Computed values

| crystal | space group | case | experiment | theory | calculated bandgap energy [eV] |
|---|---|---|---|---|---|
| NiCuGaAl | F-43m | - | - | HSE12s | 0.00 |
| CuInGeS4 | I-4 | - | - | DD-RSH-CAM | 2.99 |
| rhombohedral Mo2P3V | R32 | - | - | LDA | 0.00 |
| MgTi2O4 | Fd-3m | +1% uniaxial strain along [001] | - | PBEsol | 0.00 |
| tetragonal ordered Zn0.5Cd0.5SiAs2 | I-4 | - | - | HSE06 | 1.71 |
| rock-salt cadmium sulphide | Fm-3m | under uniaxial strain of -0.5% in the [111] direction | unstrained CdS (P63mc): band gap = 2.4 eV (295 K) | PBE0 | 1.49 |
| tetragonal In5PtZr | P4/mmm | - | - | WC | 0.00 |
| orthorhombic CuNi2Pt2Ru3 | Fmmm | +1% (001) biaxial strain | - | HSE06 | 0.00 |
| YCuOTe | P4/nmm | at 5 GPa | - | HSE06 | 2.19 |
| Y2AlInI8 | P-1 | - | - | GW (G0W0@r2SCAN) | 2.13 |
| Y2S2Te | Immm | - | - | LDA | 1.72 |
| indium nitride | - | - | band gap = 0.7 eV (photoluminescence) | HSE06 | 0.70 |